Q: What does PET-OMATPES (a learned potential that was trained on r2SCAN), at its own relaxed structure and not DFT's give for cubic Laves phase ytterbium dialuminide?
A: The mean atomic volume is 19.7 Å3/atom.

Experimentally, PrNi5 (P6/mmm) has a volume of 14.12 Å³/atom (diffraction).
Q: What does revTPSS give for intermetallic PrNi5 (space group P6/mmm)?
A: The mean atomic volume is 13.5 Å3/atom.

Measurements on Rb2ZrF6 (P-3m1) find a volume of 17.60 Å³/atom (diffraction).
Task: estimate the revPBE+D3 result for rubidium hexafluorozirconate (space group P-3m1).
Answer: mean atomic volume 18.7 Å3/atom

Experiment gives Cr3Ga (Pm-3n) a volume of 12.58 Å³/atom (diffraction).
Q: What does r2SCANh give for A15 Cr3Ga (space group Pm-3n)?
A: The mean atomic volume is 15.1 Å3/atom.

Measurements on NaLuS2 (R-3m) find a volume of 21.69 Å³/atom (300 K, diffraction).
Task: estimate the HSE06+D3 result for NaLuS2 (space group R-3m).
Answer: mean atomic volume 20.6 Å3/atom

When ZrCl4 (P2/c) is measured, the volume is 27.82 Å³/atom (diffraction).
Task: estimate the PBE0 result for zirconium tetrachloride (space group P2/c).
Answer: mean atomic volume 35.1 Å3/atom

Task: estimate the OFR2 result for Fe2Ge3 (iron germanide) (space group P-4c2).
Answer: mean atomic volume 13.3 Å3/atom

When KAg2PS4 (I-42m) is measured, the volume is 22.56 Å³/atom (diffraction).
Q: What does optB88-vdW give for KAg2PS4 (space group I-42m)?
A: The mean atomic volume is 22.7 Å3/atom.

Task: estimate the r2SCANh result for Zr2InC MAX phase (space group P63/mmc).
Answer: mean atomic volume 18.3 Å3/atom

Measurements on K4Nb6O17 (Pna21) find a volume of 15.55 Å³/atom (diffraction).
Task: estimate the r2SCAN result for K4Nb6O17 (space group Pna21).
Answer: mean atomic volume 15.6 Å3/atom

Experiment gives YCd4O(BO3)3 (Cm) a volume of 11.94 Å³/atom (293 K, diffraction).
Task: estimate the PBE result for YCd4O(BO3)3 (space group Cm).
Answer: mean atomic volume 12.3 Å3/atom

Task: estimate the AM05 result for NaInO2 (space group R-3m).
Answer: mean atomic volume 12.5 Å3/atom

Measurements on Na2Ti6O13 (C2/m) find a volume of 12.20 Å³/atom (diffraction).
Task: estimate the r2SCAN+D4 result for Na2Ti6O13 (space group C2/m).
Answer: mean atomic volume 12.1 Å3/atom

As measured, Ca2MgSi2O7 (P-421m) has a volume of 12.81 Å³/atom (297 K, diffraction).
Task: estimate the r2SCAN+D3 result for akermanite dicalcium magnesium disilicate.
Answer: mean atomic volume 12.5 Å3/atom

As measured, CeB4 (P4/mbm) has a volume of 10.64 Å³/atom (diffraction).
Task: estimate the r2SCAN result for cerium tetraboride (space group P4/mbm).
Answer: mean atomic volume 10.5 Å3/atom

As measured, CuAs2O4 (P42/mbc) has a volume of 14.65 Å³/atom (diffraction).
Q: What does PBEsol give for trippkeite copper(II) metaarsenite?
A: The mean atomic volume is 15.0 Å3/atom.